Computed values

rVV10 run on Hf2Zr2VSe10 [C2/m], sheet, 2 layers finished: density of states within about 0.2 eV of the Fermi energy = 0.351 states/eV per atom, spin polarization near E_F = 79.32 %, largest atomic spin magnetic moment = 1.263 Bohr magnetons
r2SCAN+SOC run on monoclinic Hf2PtGa2(100) [C2/m, no. 12], 9.0 Å thin film finished: calculated electronic band gap = 0.00 eV
HSE06 run on tetragonal Nb3Au2(110) [I4/mmm, no. 139], 4.8 Å thin film finished: density of states within about 0.2 eV of the Fermi energy = 0.603 states/eV per atom
r2SCANh run on trigonal Cs2LiMnH6 [P-3, no. 147], neutral He in an interstitial position (He_i), 30-atom supercell (remark: doubtful) finished: calculated maximum bandgap in the neighbourhood of the Fermi energy = 2.092 eV
rev-vdW-DF2 run on tetragonal Zr4Ru(110) [I4/m, no. 87], 11.0 Å thin film (remark: doubtful: it includes the strain energy of another functional's geometry) finished: surface formation energy = 1.73 J m⁻²
PET-OMat-S (machine-learned potential) run on Tl2ZnSiTe4 [I-42m] finished: formation energy per atom = -0.30 eV atom⁻¹
HSE06 run on CuPdBiSe3 [P212121] finished: mean atomic volume = 23.6 Å3/atom [experiment: volume = 22.66 Å³/atom (diffraction)]
HSE06 run on W2Mo3Se10, 2D slab finished: conduction band minimum below the vacuum level = 3.63 eV
rVV10 run on tetragonal GeS2 [P4_2/nmc, no. 137], substitutional Pb on the Ge site (Pb_Ge), 1 in every 18 substituted finished: calculated maximum bandgap in the neighbourhood of the Fermi energy = 0.502 eV, calculated energy gap between occupied and unoccupied states = 0.502 eV [experiment: undoped GeS2 (phase not stated): band gap = 3.4 eV]
r2SCAN+D3(BJ) run on trigonal MgYCuP2(11-20) [P3m1, no. 156], 16.0 Å thin film finished: calculated direct band gap = 1.118 eV
HSE06 run on trigonal PdSn6Bi2 [P31m, no. 157], neutral Bi self-interstitial (Bi_i), 27-atom supercell finished: density of states within about 0.4 eV of the Fermi energy = 0.415 states/eV per atom
r2SCAN+SOC run on tetragonal Zr4MoIn3 [P4/mmm, no. 123], substitutional Hf on the Zr site (Hf_Zr) (13-fold site), 1 in every 16 substituted finished: energy of substitution = 0.01 eV